Computed values

| Compound | Space group | Case | measured | Functional | Remark | Result |
|---|---|---|---|---|---|---|
| BaTiN2 | P4/nmm | - | - | DFT-r2SCAN | - | modulus of elasticity in shear 49 GPa; Young's modulus (Y) 129 GPa |
| HfZr$_{2}$C$_{3}$ | No. 12 | (131) slab | - | DFT-r2SCAN | - | vacuum work function 4.08 eV |
| MgTiGaB$_{3}$ | No. 164 | - | - | r2SCAN, for its lowest face | - | surface energy γ 0.89 J/m2; work function 4.53 eV |
| Ca$_{3}$MoO$_{6}$ | No. 167 | - | - | r2SCAN+U | - | mass density 3.85 g/cm3; E$_{hull}$ (compound itself excluded from the hull) 52 meV per atom |
| V$_{2}$ZnN | No. 63 | (011) slab | - | DFT-PBEsol | - | surface energy γ 2.17 J/m2 |
| ordered NiGe$_{0.5}$Si$_{0.5}$ | No. 59 | (001) slab | - | RPBE | - | RPBE adsorption energy of H 0.06 eV; RPBE adsorption energy of S -0.41 eV; difference in energy of adsorption (H minus S) at the GGA-RPBE level 0.47 eV |
| ScWN3 | R3c | - | - | DFT-HSE06 | - | theoretical energy gap 2.44 eV |
| MgNbO$_{3}$ | No. 2 | without spin polarization | - | DFT-r2SCAN | - | formation energy per atom -2.86 eV/atom |
| Fe$_{2}$AlB$_{2}$ | No. 55 | - | Fe2AlB2 (Cmmm): volume = 9.28 Å³/atom (diffraction) | DFT-r2SCAN | - | mean atomic volume 8.9 Å³/atom |
| InGaO3 | R3m | - | InGaO3 (β-Ga2O3 type, C2/m): band gap = 3.3 eV (approximate) | DFT-HSE06 | - | theoretical energy gap 3.12 eV |
| Ca$_{13}$Pb$_{2}$Ti$_{15}$Tc$_{2}$O$_{48}$ | No. 1 | (-111) slab | - | DFT-r2SCAN | may be polar | surface energy γ 1.21 J/m2 |
| B2 HfIr | No. 221 | (211) slab | - | DFT-PBEsol | - | vacuum work function 3.91 eV |